Relaxed structures from a DFT study of Re on Al's site in AlN (P63mc)

They can include metastable forms and reference structures, such as a clean host or a free molecule. Learned potentials proposed many of the starting structures, and made any amorphous part.

A periodic cell (Al31N32Re, charge +2, net moment 2 μB), relaxed in HSE06:
64
Lattice="7.7677 2.6908 -4.9791 -1.5535 8.0724 -4.9791 7.7677 2.6908 4.9791" pbc="T T T"
N 4.659 9.87 -8.045
N 7.767 9.867 -8.045
Al 3.106 8.961 -7.46
Al 6.212 8.972 -7.456
N 4.666 6.275 -5.56
N 7.768 6.33 -5.571
N 3.116 8.964 -5.563
N 6.216 8.976 -5.562
N 9.319 8.977 -5.564
N 10.866 11.657 -5.564
Re 7.765 4.485 -5.091
Al 3.105 7.176 -4.968
Al 4.665 9.865 -4.976
Al 7.767 9.863 -4.974
Al 10.872 9.867 -4.968
Al 4.589 4.51 -4.943
Al 6.156 7.223 -4.943
Al 9.376 7.225 -4.944
Al 12.413 12.483 -4.944
N 1.557 4.49 -3.076
N 4.657 4.485 -3.064
N 7.764 4.486 -3.124
N 10.873 4.484 -3.066
N 3.108 7.174 -3.075
N 6.211 7.177 -3.064
N 9.317 7.174 -3.066
N 12.417 7.178 -3.075
N 4.657 9.86 -3.076
N 7.767 9.859 -3.073
N 10.873 9.867 -3.071
N 13.973 9.874 -3.075
Al 3.101 3.585 -2.48
Al 6.176 3.569 -2.462
Al 9.356 3.567 -2.462
Al 1.564 6.281 -2.482
Al 4.653 6.282 -2.473
Al 7.764 6.32 -2.462
Al 10.871 6.278 -2.477
Al 3.109 8.957 -2.482
Al 6.213 8.975 -2.48
Al 9.328 8.973 -2.481
Al 12.422 8.972 -2.487
N 1.597 0.871 -0.591
N 3.103 3.585 -0.579
N 6.219 3.594 -0.573
N 9.311 3.593 -0.573
N 4.654 6.281 -0.58
N 7.764 6.27 -0.573
N 10.869 6.273 -0.583
N 13.937 6.252 -0.591
N 6.214 8.972 -0.579
N 9.329 8.963 -0.584
Al 3.179 1.817 0.035
Al 4.658 4.498 0.003
Al 7.766 4.485 0.024
Al 10.877 4.486 0.006
Al 6.2 7.17 0.003
Al 9.324 7.172 0.003
Al 7.782 9.791 0.035
N 10.88 4.488 1.906
N 7.765 4.486 1.979
Al 6.177 3.569 2.424
Al 9.354 3.568 2.424
Al 7.765 6.319 2.424

A periodic cell (Al31N32Re, charge -1, net moment 5 μB), relaxed in HSE06:
64
Lattice="7.7677 2.6908 -4.9791 -1.5535 8.0724 -4.9791 7.7677 2.6908 4.9791" pbc="T T T"
N 4.642 9.862 -8.049
N 7.77 9.853 -8.044
Al 3.091 8.966 -7.459
Al 6.202 8.969 -7.464
N 7.751 6.45 -5.672
N 4.638 6.281 -5.571
N 3.112 8.965 -5.563
N 6.195 8.98 -5.571
N 9.334 8.965 -5.565
N 10.875 11.635 -5.565
Al 3.087 7.176 -4.98
Al 6.2 7.172 -4.982
Al 9.306 7.16 -4.977
Al 7.767 9.838 -4.981
Al 4.649 9.855 -4.974
Al 10.867 9.86 -4.974
Al 12.424 12.561 -4.977
Re 7.764 4.474 -4.84
N 1.558 4.484 -3.092
N 4.644 4.476 -3.073
N 10.878 4.473 -3.065
N 3.101 7.168 -3.08
N 6.204 7.177 -3.073
N 9.306 7.178 -3.07
N 12.394 7.187 -3.095
N 4.654 9.846 -3.092
N 7.756 9.841 -3.097
N 10.856 9.866 -3.074
N 13.945 9.874 -3.095
N 7.759 4.479 -2.753
Al 3.092 3.579 -2.491
Al 1.555 6.263 -2.48
Al 4.656 6.27 -2.496
Al 10.859 6.273 -2.485
Al 3.112 8.96 -2.48
Al 6.204 8.97 -2.491
Al 9.307 8.969 -2.48
Al 12.41 8.969 -2.488
Al 6.177 3.569 -2.441
Al 9.342 3.565 -2.438
Al 7.756 6.304 -2.441
N 1.703 0.8 -0.697
N 13.814 6.19 -0.693
N 3.098 3.583 -0.595
N 4.649 6.274 -0.598
N 10.846 6.272 -0.592
N 6.204 8.963 -0.595
N 9.317 8.951 -0.584
N 6.171 3.57 -0.548
N 9.347 3.561 -0.547
N 7.751 6.308 -0.548
Al 7.759 4.479 -0.054
Al 3.096 1.789 0.003
Al 4.633 4.486 0.001
Al 10.889 4.482 -0.002
Al 6.19 7.182 0.002
Al 9.316 7.175 0.005
Al 12.414 7.173 -0.003
Al 7.757 9.862 0.003
N 7.754 4.481 1.86
N 10.881 4.491 1.882
Al 6.191 3.581 2.442
Al 9.32 3.577 2.439
Al 7.752 6.285 2.443

A periodic cell (Al31N32Re, charge -2), relaxed in HSE06 with forces of up to 0.19 eV/Å left:
64
Lattice="7.7677 2.6908 -4.9791 -1.5535 8.0724 -4.9791 7.7677 2.6908 4.9791" pbc="T T T"
N 4.651 9.807 -8.036
N 7.816 9.799 -8.034
Al 6.232 8.94 -7.456
N 7.777 6.288 -5.674
N 4.659 6.273 -5.562
N 6.227 8.936 -5.562
N 9.361 8.918 -5.554
N 3.098 8.95 -5.552
N 10.933 11.641 -5.554
Al 4.75 4.472 -4.981
Al 6.264 7.093 -4.981
Al 9.294 7.08 -4.971
Al -0.022 7.232 -4.973
Al 3.11 7.167 -4.965
Al 4.664 9.825 -4.975
Al 7.8 9.812 -4.977
Al 10.896 9.848 -4.973
Al 12.492 12.619 -4.971
Re 7.783 4.468 -4.326
N 1.576 4.458 -3.095
N 4.627 4.464 -3.062
N 10.951 4.466 -3.055
N 3.129 7.156 -3.062
N 6.21 7.204 -3.062
N 9.362 7.203 -3.057
N 12.431 7.179 -3.092
N 4.689 9.85 -3.095
N 7.785 9.839 -3.092
N 10.886 9.853 -3.073
N 13.975 9.852 -3.093
Al 6.142 3.518 -2.463
Al 9.436 3.514 -2.461
Al 3.094 3.557 -2.481
N 7.789 4.465 -2.475
Al 1.59 6.223 -2.469
Al 4.685 6.258 -2.488
Al 10.902 6.267 -2.477
Al 7.787 6.365 -2.463
Al 3.167 8.956 -2.469
Al 6.228 8.985 -2.481
Al 9.336 8.981 -2.469
Al 12.44 8.956 -2.48
Al 10.867 11.63 -2.469
N 1.591 0.869 -0.696
N 13.971 6.256 -0.695
N 6.165 3.53 -0.563
N 9.42 3.523 -0.561
N 3.114 3.566 -0.587
N 4.682 6.259 -0.591
N 7.787 6.34 -0.563
N 10.904 6.274 -0.583
N 6.23 8.965 -0.587
N 9.327 8.976 -0.573
Al 7.79 4.465 -0.18
Al 3.043 1.774 0.006
Al 4.653 4.462 0.006
Al 10.931 4.473 0.002
Al 6.224 7.183 0.006
Al 9.352 7.183 0.004
N 7.782 4.47 1.773
N 10.901 4.473 1.887
Al 6.254 3.595 2.443
Al 9.307 3.589 2.443
Al 7.775 6.23 2.443

A periodic cell (Al31N32Re, charge -3, net moment 3 μB), relaxed in HSE06 with forces of up to 0.21 eV/Å left:
64
Lattice="7.7677 2.6908 -4.9791 -1.5535 8.0724 -4.9791 7.7677 2.6908 4.9791" pbc="T T T"
N 4.637 9.837 -7.987
N 7.819 9.724 -7.917
Al 6.209 8.943 -7.423
Al 3.079 8.967 -7.437
N 7.742 6.448 -5.66
N 4.623 6.299 -5.544
N 9.386 8.943 -5.518
N 3.091 8.977 -5.534
N 6.178 8.977 -5.54
N 10.942 11.656 -5.528
Al 4.657 4.492 -4.981
Al 6.218 7.161 -4.978
Al 7.787 9.831 -5.031
Al 4.638 9.858 -4.953
Al 9.286 7.114 -4.948
Al 3.062 7.192 -4.948
Al -0.141 7.338 -4.855
Al 10.895 9.878 -4.945
Al 12.555 12.676 -4.92
Re 7.999 4.259 -4.653
N 1.579 4.454 -3.073
N 4.639 4.478 -3.07
N 6.203 7.193 -3.073
N 12.392 7.198 -3.081
N 7.762 9.839 -3.144
N 4.676 9.865 -3.075
N 13.935 9.856 -3.076
N 10.944 4.482 -3.02
N 3.122 7.167 -3.043
N 9.315 7.203 -3.034
N 10.857 9.87 -3.042
Al 9.294 3.539 -2.584
N 7.674 4.551 -2.597
Al 3.102 3.559 -2.485
Al 4.679 6.268 -2.479
Al 10.862 6.276 -2.469
Al 6.223 8.985 -2.484
Al 12.405 8.97 -2.459
Al 6.165 3.56 -2.437
Al 1.598 6.215 -2.424
Al 7.753 6.347 -2.427
Al 3.154 8.969 -2.433
Al 9.29 8.999 -2.437
N 1.754 0.842 -0.875
N 13.826 6.258 -0.69
N 3.112 3.591 -0.587
N 9.372 3.557 -0.592
N 4.669 6.272 -0.58
N 10.841 6.303 -0.584
N 6.217 8.938 -0.606
N 6.148 3.56 -0.535
N 7.762 6.348 -0.531
N 9.28 9.004 -0.539
Al 7.768 4.488 -0.163
Al 10.917 4.488 -0.052
Al 3.045 1.797 0.036
Al 4.634 4.487 0.02
Al 6.203 7.196 0.022
Al 9.309 7.219 0.027
N 7.747 4.495 1.792
N 10.91 4.5 1.829
Al 9.319 3.597 2.319
Al 6.215 3.61 2.463
Al 7.756 6.264 2.477

A periodic cell (Al31N32Re, charge -4, net moment 2 μB), relaxed in HSE06 with forces of up to 0.23 eV/Å left:
64
Lattice="7.7677 2.6908 -4.9791 -1.5535 8.0724 -4.9791 7.7677 2.6908 4.9791" pbc="T T T"
N 4.642 9.786 -7.993
N 7.829 9.763 -7.984
Al 3.083 8.949 -7.415
Al 6.231 8.931 -7.433
N 7.765 6.368 -5.746
N 4.642 6.282 -5.557
N 6.216 8.926 -5.547
N 9.384 8.892 -5.527
N 3.074 8.956 -5.522
N 10.968 11.636 -5.527
Al 4.786 4.484 -4.956
Al 6.271 7.058 -4.956
Al 4.65 9.822 -4.982
Al 7.81 9.796 -5.001
Al 10.896 9.848 -4.952
Al 9.274 7.012 -4.927
Al 3.09 7.178 -4.948
Al -0.078 7.299 -4.92
Al 12.543 12.673 -4.924
Re 7.816 4.446 -4.414
N 1.591 4.453 -3.105
N 12.42 7.194 -3.109
N 4.7 9.839 -3.105
N 7.783 9.823 -3.119
N 10.873 9.86 -3.052
N 13.955 9.853 -3.108
N 4.622 4.466 -3.041
N 10.988 4.472 -3.007
N 3.132 7.154 -3.042
N 6.205 7.207 -3.042
N 9.374 7.22 -3.015
Al 3.098 3.55 -2.476
Al 6.21 3.546 -2.514
Al 9.38 3.546 -2.528
Al 4.691 6.254 -2.476
Al 7.795 6.294 -2.511
Al 10.91 6.272 -2.455
Al 6.236 8.986 -2.476
Al 12.431 8.96 -2.475
N 7.789 4.467 -2.36
Al 1.598 6.203 -2.437
Al 3.189 8.958 -2.437
Al 9.32 8.99 -2.436
N 1.66 0.83 -0.806
N 13.897 6.227 -0.769
N 6.138 3.515 -0.557
N 9.456 3.503 -0.559
N 3.11 3.563 -0.588
N 4.68 6.261 -0.585
N 10.907 6.288 -0.569
N 7.786 6.371 -0.556
N 6.231 8.969 -0.588
N 9.309 8.994 -0.543
Al 7.795 4.463 -0.293
Al 4.646 4.455 -0.008
Al 10.95 4.473 -0.022
Al 6.226 7.193 -0.007
Al 9.348 7.197 -0.003
Al 2.958 1.788 0.058
N 7.779 4.472 1.723
N 10.914 4.482 1.86
Al 6.248 3.595 2.397
Al 9.314 3.585 2.369
Al 7.773 6.235 2.398

A periodic cell (Al31N32Re, net moment 2 μB), relaxed in HSE06:
64
Lattice="7.7677 2.6908 -4.9791 -1.5535 8.0724 -4.9791 7.7677 2.6908 4.9791" pbc="T T T"
N 4.65 9.871 -8.049
N 7.765 9.851 -8.031
Al 3.108 8.971 -7.459
Al 6.196 8.97 -7.459
N 4.628 6.286 -5.562
N 7.689 6.426 -5.586
N 3.133 8.974 -5.561
N 6.191 8.989 -5.566
N 9.321 8.966 -5.561
N 10.868 11.645 -5.561
Re 7.909 4.391 -5.254
Al 3.083 7.178 -4.976
Al 9.297 7.174 -4.959
Al 7.759 9.847 -4.99
Al 4.661 9.882 -4.974
Al 10.859 9.864 -4.963
Al 12.408 12.563 -4.959
Al 4.593 4.506 -4.948
Al 6.152 7.207 -4.948
N 1.541 4.478 -3.077
N 4.635 4.489 -3.054
N 7.771 4.472 -3.099
N 10.878 4.478 -3.052
N 3.091 7.174 -3.077
N 6.189 7.179 -3.054
N 9.303 7.166 -3.07
N 12.398 7.184 -3.093
N 7.762 9.837 -3.096
N 4.65 9.864 -3.077
N 10.854 9.867 -3.063
N 13.95 9.872 -3.093
Al -0.027 3.636 -2.481
Al 3.089 3.578 -2.48
Al 6.213 3.596 -2.506
Al 9.308 3.584 -2.482
Al 1.554 6.268 -2.473
Al 4.64 6.279 -2.477
Al 7.751 6.259 -2.506
Al 10.856 6.278 -2.479
Al 3.107 8.957 -2.473
Al 6.204 8.973 -2.48
Al 9.311 8.951 -2.48
Al 12.409 8.969 -2.482
N 1.781 0.755 -0.639
N 3.087 3.581 -0.582
N 6.204 3.602 -0.578
N 9.306 3.585 -0.564
N 4.636 6.282 -0.585
N 7.74 6.263 -0.578
N 10.837 6.272 -0.586
N 13.804 6.256 -0.608
N 9.321 8.928 -0.582
N 6.2 8.973 -0.582
Al 3.172 1.807 0.041
Al 4.64 4.495 -0.007
Al 7.754 4.481 0.036
Al 10.877 4.485 -0.011
Al 6.186 7.172 -0.007
Al 9.298 7.15 0.005
Al 7.779 9.786 0.041
N 10.888 4.487 1.883
N 7.766 4.475 2.026
Al 9.382 3.541 2.433
Al 6.149 3.57 2.498

A periodic cell (Al31N32Re), relaxed in HSE06 with forces of up to 0.50 eV/Å left:
64
Lattice="7.7677 2.6908 -4.9791 -1.5535 8.0724 -4.9791 7.7677 2.6908 4.9791" pbc="T T T"
N 4.648 9.858 -8.035
N 7.761 9.852 -8.03
Al 3.098 8.965 -7.452
Al 6.202 8.965 -7.456
N 4.66 6.268 -5.553
N 7.754 6.457 -5.593
N 3.119 8.962 -5.557
N 6.198 8.984 -5.563
N 9.326 8.976 -5.557
N 10.861 11.636 -5.557
Re 7.77 4.472 -5.369
Al 3.098 7.169 -4.968
Al 4.657 9.875 -4.981
Al 7.76 9.861 -4.984
Al 10.865 9.861 -4.959
Al 4.595 4.479 -4.936
Al 0.013 7.127 -4.936
Al 6.176 7.218 -4.936
Al 9.334 7.207 -4.938
Al 12.398 12.514 -4.938
N 1.552 4.483 -3.087
N 4.639 4.483 -3.051
N 7.756 4.481 -3.13
N 10.874 4.481 -3.051
N 3.096 7.17 -3.074
N 6.196 7.179 -3.051
N 9.313 7.174 -3.056
N 12.404 7.179 -3.09
N 7.758 9.848 -3.088
N 4.652 9.852 -3.088
N 10.865 9.861 -3.059
N 13.957 9.869 -3.09
Al -0.013 3.636 -2.495
Al 3.089 3.577 -2.474
Al 6.221 3.597 -2.51
Al 9.292 3.593 -2.506
Al 1.553 6.27 -2.475
Al 4.646 6.276 -2.476
Al 7.754 6.251 -2.51
Al 10.863 6.275 -2.476
Al 3.105 8.957 -2.475
Al 6.205 8.974 -2.474
Al 9.311 8.963 -2.473
Al 12.423 8.961 -2.48
N 1.707 0.797 -0.618
N 3.089 3.577 -0.572
N 6.208 3.596 -0.584
N 9.303 3.587 -0.58
N 13.811 6.184 -0.614
N 4.644 6.277 -0.581
N 7.748 6.263 -0.584
N 10.844 6.268 -0.584
N 9.324 8.945 -0.578
N 6.205 8.973 -0.572
Al 3.146 1.79 0.043
Al 4.649 4.484 -0.005
Al 7.757 4.48 0.03
Al 10.866 4.477 -0.005
Al 6.199 7.169 -0.005
Al 9.302 7.157 -0.002
N 10.877 4.485 1.891
N 7.755 4.481 2.001
Al 6.157 3.558 2.484
Al 9.355 3.557 2.483

A periodic cell (Al31N32Re, charge -2, net moment 2 μB), relaxed in HSE06 with forces of up to 0.22 eV/Å left:
64
Lattice="7.7677 2.6908 -4.9791 -1.5535 8.0724 -4.9791 7.7677 2.6908 4.9791" pbc="T T T"
N 7.777 9.847 -8.017
N 4.639 9.875 -8.025
Al 3.077 8.988 -7.423
Al 6.198 8.99 -7.447
N 7.677 6.378 -5.576
N 6.181 8.988 -5.563
N 4.614 6.303 -5.541
N 9.338 8.914 -5.534
N 3.081 9.001 -5.52
N 10.904 11.615 -5.522
Al 4.645 4.493 -4.97
Al 3.066 7.206 -4.952
Al 6.167 7.194 -4.958
Al 7.777 9.832 -5.021
Al 4.635 9.879 -4.958
Al 12.438 12.601 -4.954
Re 8.209 4.404 -4.883
Al 9.306 7.021 -4.929
Al 10.862 9.841 -4.944
N 1.532 4.473 -3.051
N 4.633 4.499 -3.073
N 6.192 7.197 -3.058
N 12.419 7.217 -3.072
N 7.766 9.824 -3.135
N 4.685 9.872 -3.069
N 13.952 9.886 -3.066
N 10.992 4.515 -2.95
N 3.102 7.175 -3.049
N 9.326 7.188 -3.022
N 10.857 9.88 -3.039
N 7.684 4.541 -2.859
Al 9.33 3.658 -2.582
Al -0.036 3.586 -2.467
Al 3.1 3.587 -2.483
Al 6.17 3.598 -2.465
Al 4.655 6.277 -2.471
Al 6.219 8.984 -2.481
Al 9.31 8.973 -2.462
Al 12.411 8.989 -2.455
Al 1.559 6.259 -2.439
Al 7.753 6.321 -2.446
Al 10.891 6.3 -2.438
Al 3.163 8.965 -2.429
N 1.785 0.672 -0.813
N 3.173 3.628 -0.611
N 6.197 3.589 -0.56
N 9.341 3.572 -0.59
N 13.805 6.22 -0.635
N 4.66 6.286 -0.573
N 10.839 6.291 -0.554
N 9.318 8.935 -0.556
N 6.203 8.95 -0.582
N 7.747 6.306 -0.546
Al 4.668 4.503 0.019
Al 7.771 4.482 -0.048
Al 10.901 4.481 -0.039
Al 6.192 7.182 0.023
Al 9.307 7.166 0.037
Al 7.753 9.815 0.032
Al 3.002 1.863 0.106
N 7.756 4.49 1.872
N 10.884 4.501 1.858
Al 9.333 3.558 2.346
Al 6.2 3.599 2.522

A periodic cell (Al31N32Re, charge -3, net moment 1 μB), relaxed in HSE06 with forces of up to 0.15 eV/Å left:
64
Lattice="7.7677 2.6908 -4.9791 -1.5535 8.0724 -4.9791 7.7677 2.6908 4.9791" pbc="T T T"
N 4.642 9.862 -7.999
N 7.797 9.762 -7.931
Al 3.074 8.991 -7.416
Al 6.197 8.962 -7.42
N 7.68 6.42 -5.594
N 4.6 6.313 -5.534
N 9.367 8.919 -5.512
N 3.093 9.006 -5.507
N 6.167 8.991 -5.541
N 10.943 11.648 -5.512
Re 8.22 4.211 -4.98
Al 4.626 4.511 -4.956
Al 6.176 7.191 -4.957
Al 7.784 9.831 -5.046
Al 9.282 7.027 -4.928
Al -0.108 7.217 -4.878
Al 3.044 7.211 -4.941
Al 4.637 9.886 -4.942
Al 10.875 9.868 -4.932
Al 12.543 12.667 -4.925
N 7.76 9.826 -3.156
N 1.546 4.455 -3.054
N 4.628 4.499 -3.061
N 6.185 7.195 -3.062
N 12.407 7.21 -3.065
N 4.681 9.888 -3.053
N 13.94 9.865 -3.066
N 10.976 4.509 -2.953
N 3.104 7.177 -3.036
N 9.314 7.192 -3.022
N 10.847 9.881 -3.024
N 7.67 4.539 -2.865
Al 9.281 3.608 -2.679
Al 3.099 3.573 -2.48
Al 6.183 3.592 -2.467
Al 4.658 6.28 -2.462
Al 7.747 6.301 -2.469
Al 6.222 8.982 -2.48
Al -0.028 3.58 -2.449
Al 1.578 6.229 -2.413
Al 10.871 6.296 -2.442
Al 3.16 8.972 -2.413
Al 9.285 8.986 -2.437
Al 12.4 8.985 -2.447
N 1.895 0.701 -0.907
N 3.155 3.625 -0.602
N 6.181 3.589 -0.556
N 9.347 3.572 -0.6
N 4.657 6.279 -0.565
N 7.749 6.304 -0.557
N 10.832 6.308 -0.563
N 13.816 6.288 -0.61
N 6.205 8.905 -0.603
N 9.282 8.962 -0.529
Al 7.774 4.48 -0.083
Al 10.913 4.487 -0.067
Al 4.656 4.5 0.025
Al 6.198 7.169 0.024
Al 9.292 7.185 0.036
Al 3.019 1.864 0.101
N 7.746 4.497 1.843
N 10.905 4.511 1.823
Al 9.34 3.577 2.286
Al 6.206 3.616 2.532

A periodic cell (Al31N32Re, charge -1, net moment 1 μB), relaxed in HSE06:
64
Lattice="7.7677 2.6908 -4.9791 -1.5535 8.0724 -4.9791 7.7677 2.6908 4.9791" pbc="T T T"
N 7.762 9.844 -8.024
N 4.65 9.859 -8.039
Al 3.1 8.972 -7.449
Al 6.198 8.962 -7.45
N 4.632 6.284 -5.556
N 7.72 6.519 -5.588
N 3.139 8.975 -5.555
N 6.187 8.998 -5.56
N 9.332 8.98 -5.557
N 10.861 11.629 -5.557
Re 7.839 4.432 -5.406
Al 3.081 7.179 -4.973
Al 4.661 9.888 -4.973
Al 7.76 9.856 -4.988
Al 10.863 9.862 -4.954
Al 4.598 4.495 -4.944
Al 0.015 7.119 -4.934
Al 6.165 7.208 -4.944
Al 9.313 7.191 -4.949
Al 12.401 12.54 -4.948
N 1.541 4.477 -3.079
N 7.769 4.473 -3.127
N 3.09 7.174 -3.075
N 9.312 7.172 -3.061
N 12.406 7.184 -3.091
N 7.761 9.841 -3.097
N 4.652 9.864 -3.079
N 10.858 9.865 -3.054
N 13.954 9.865 -3.09
N 4.63 4.489 -3.05
N 10.882 4.484 -3.045
N 6.186 7.184 -3.049
Al -0.023 3.62 -2.453
Al 3.082 3.573 -2.475
Al 6.226 3.603 -2.527
Al 9.293 3.593 -2.512
Al 7.751 6.244 -2.527
Al 1.551 6.265 -2.47
Al 4.641 6.279 -2.476
Al 10.863 6.28 -2.471
Al 3.108 8.962 -2.47
Al 6.205 8.982 -2.475
Al 9.306 8.957 -2.47
Al 12.418 8.964 -2.475
N 1.819 0.732 -0.633
N 3.094 3.581 -0.575
N 6.206 3.602 -0.59
N 9.308 3.584 -0.585
N 13.74 6.182 -0.609
N 4.64 6.279 -0.582
N 7.741 6.262 -0.59
N 10.827 6.27 -0.581
N 9.323 8.922 -0.576
N 6.203 8.967 -0.575
Al 3.154 1.792 0.045
Al 4.649 4.489 -0.004
Al 7.76 4.478 0.032
Al 10.87 4.48 -0.009
Al 9.293 7.147 0.006
Al 6.195 7.167 -0.004
N 10.884 4.487 1.882
N 7.767 4.474 1.981
Al 9.37 3.549 2.496
Al 6.165 3.575 2.526

A periodic cell (Al31N32Re, charge -1, net moment 3 μB), relaxed in HSE06:
64
Lattice="7.7677 2.6908 -4.9791 -1.5535 8.0724 -4.9791 7.7677 2.6908 4.9791" pbc="T T T"
N 7.767 9.848 -8.03
N 4.647 9.864 -8.047
Al 3.103 8.973 -7.453
Al 6.198 8.971 -7.459
N 4.624 6.29 -5.562
N 7.702 6.496 -5.609
N 3.136 8.98 -5.556
N 6.187 9.001 -5.568
N 9.336 8.966 -5.559
N 10.877 11.636 -5.559
Re 7.886 4.38 -5.168
Al 4.589 4.5 -4.957
Al 9.296 7.149 -4.966
Al 3.073 7.185 -4.978
Al 6.163 7.209 -4.96
Al 7.768 9.84 -4.994
Al 4.657 9.882 -4.973
Al 10.864 9.863 -4.963
Al 12.433 12.578 -4.966
N 1.546 4.477 -3.081
N 4.637 4.488 -3.061
N 10.88 4.478 -3.05
N 3.092 7.173 -3.078
N 6.19 7.177 -3.062
N 9.305 7.171 -3.068
N 12.397 7.186 -3.093
N 7.761 9.836 -3.105
N 4.653 9.86 -3.081
N 10.853 9.868 -3.06
N 13.949 9.87 -3.093
N 7.76 4.476 -3.024
Al -0.02 3.629 -2.469
Al 3.091 3.578 -2.484
Al 6.211 3.588 -2.498
Al 9.307 3.584 -2.481
Al 1.554 6.265 -2.472
Al 4.644 6.278 -2.483
Al 7.754 6.263 -2.501
Al 10.854 6.277 -2.479
Al 3.109 8.959 -2.471
Al 6.206 8.971 -2.484
Al 9.306 8.954 -2.473
Al 12.409 8.969 -2.479
N 1.834 0.734 -0.676
N 3.11 3.594 -0.593
N 6.202 3.6 -0.572
N 9.315 3.58 -0.561
N 13.74 6.215 -0.631
N 4.641 6.279 -0.588
N 7.741 6.265 -0.573
N 10.821 6.271 -0.589
N 6.202 8.946 -0.595
N 9.314 8.926 -0.577
Al 3.135 1.813 0.026
Al 4.645 4.495 -0.005
Al 7.758 4.479 0.03
Al 10.888 4.483 -0.015
Al 6.19 7.167 -0.004
Al 9.293 7.157 0.005
Al 7.751 9.827 0.024
N 10.889 4.49 1.874
N 7.762 4.475 2.004
Al 9.377 3.545 2.451
Al 6.155 3.567 2.507

A periodic cell (Al31N32Re, charge +1, net moment 3 μB), relaxed in HSE06:
64
Lattice="7.7677 2.6908 -4.9791 -1.5535 8.0724 -4.9791 7.7677 2.6908 4.9791" pbc="T T T"
N 4.661 9.877 -8.052
N 7.773 9.858 -8.037
Al 3.113 8.969 -7.46
Al 6.209 8.975 -7.457
N 4.645 6.287 -5.568
N 7.72 6.383 -5.593
N 3.135 8.973 -5.564
N 6.209 8.985 -5.563
N 9.323 8.974 -5.563
N 10.871 11.655 -5.563
Re 7.81 4.46 -5.084
Al 4.604 4.515 -4.955
Al 3.098 7.18 -4.975
Al 6.159 7.208 -4.955
Al 9.338 7.201 -4.961
Al 4.669 9.874 -4.973
Al 7.767 9.857 -4.975
Al 10.869 9.868 -4.967
Al 12.413 12.529 -4.961
N 1.552 4.485 -3.075
N 4.654 4.488 -3.063
N 7.791 4.47 -3.078
N 10.884 4.483 -3.058
N 3.104 7.176 -3.077
N 6.207 7.179 -3.063
N 9.311 7.169 -3.073
N 12.408 7.185 -3.088
N 4.659 9.866 -3.075
N 7.77 9.853 -3.078
N 10.866 9.871 -3.071
N 13.963 9.878 -3.088
Al 3.101 3.584 -2.481
Al 6.193 3.583 -2.472
Al 9.358 3.566 -2.457
Al 1.565 6.275 -2.479
Al 4.652 6.283 -2.479
Al 7.76 6.298 -2.472
Al 10.867 6.28 -2.478
Al 3.115 8.96 -2.479
Al 6.213 8.976 -2.481
Al 9.324 8.963 -2.481
Al 12.417 8.975 -2.488
N 1.698 0.813 -0.591
N 3.098 3.582 -0.582
N 6.217 3.601 -0.571
N 9.317 3.589 -0.561
N 4.65 6.284 -0.587
N 7.757 6.268 -0.571
N 10.857 6.275 -0.583
N 13.866 6.267 -0.613
N 9.332 8.942 -0.585
N 6.214 8.98 -0.582
Al 3.178 1.805 0.035
Al 4.649 4.499 -0.004
Al 7.768 4.483 0.036
Al 10.882 4.489 0.004
Al 6.196 7.177 -0.004
Al 9.318 7.163 0.006
Al 7.794 9.798 0.034
N 10.887 4.489 1.901
N 7.772 4.481 2.002
Al 6.165 3.578 2.453
Al 9.373 3.557 2.455
Al 7.751 6.325 2.453

A periodic cell (Al31N32Re, charge +1, net moment 1 μB), relaxed in HSE06 with forces of up to 0.26 eV/Å left:
64
Lattice="7.7677 2.6908 -4.9791 -1.5535 8.0724 -4.9791 7.7677 2.6908 4.9791" pbc="T T T"
N 4.659 9.87 -8.041
N 7.77 9.864 -8.034
Al 3.111 8.968 -7.459
Al 6.209 8.973 -7.455
N 4.658 6.279 -5.553
N 7.747 6.389 -5.581
N 3.125 8.969 -5.561
N 6.211 8.977 -5.561
N 9.328 8.976 -5.561
N 10.871 11.65 -5.562
Re 7.816 4.452 -5.229
Al 3.102 7.178 -4.968
Al 4.669 9.873 -4.98
Al 7.768 9.857 -4.983
Al 10.872 9.867 -4.961
Al 4.602 4.503 -4.933
Al 0.021 7.098 -4.934
Al 6.17 7.215 -4.933
Al 9.341 7.211 -4.943
Al 12.407 12.52 -4.943
N 1.558 4.487 -3.082
N 7.766 4.485 -3.123
N 10.878 4.483 -3.055
N 3.104 7.177 -3.073
N 9.317 7.175 -3.062
N 12.41 7.184 -3.085
N 4.66 9.86 -3.082
N 7.767 9.853 -3.082
N 10.87 9.868 -3.063
N 13.965 9.877 -3.085
N 4.652 4.489 -3.05
N 6.206 7.18 -3.05
Al -0.007 3.647 -2.515
Al 3.101 3.586 -2.476
Al 6.214 3.589 -2.488
Al 9.318 3.589 -2.475
Al 1.563 6.278 -2.477
Al 4.651 6.284 -2.472
Al 7.766 6.277 -2.488
Al 10.869 6.28 -2.476
Al 3.111 8.96 -2.478
Al 6.212 8.974 -2.477
Al 9.324 8.966 -2.48
Al 12.423 8.972 -2.48
N 1.676 0.826 -0.605
N 3.094 3.582 -0.575
N 6.216 3.601 -0.571
N 9.312 3.592 -0.565
N 13.873 6.24 -0.603
N 4.651 6.284 -0.58
N 7.756 6.269 -0.572
N 10.866 6.277 -0.582
N 6.212 8.983 -0.575
N 9.33 8.953 -0.582
Al 3.185 1.815 0.046
Al 4.651 4.497 -0.002
Al 7.764 4.486 0.038
Al 10.882 4.488 -0.004
Al 6.198 7.176 -0.002
Al 9.319 7.163 -0.001
N 10.886 4.491 1.897
N 7.766 4.484 2.02
Al 9.374 3.557 2.432
Al 6.158 3.563 2.463
